First-principles data

Calculations on tetragonal AlZnTi2 (P4/mmm) with DFT (PBEsol) yield a V/N of 15.3 A^3/atom. Calculations on AuCu3-type In3Y (Pm-3m) with r2SCAN meta-GGA yield a V/N of 24.6 A^3/atom. In experiments on it, the volume is 24.33 Å³/atom (diffraction).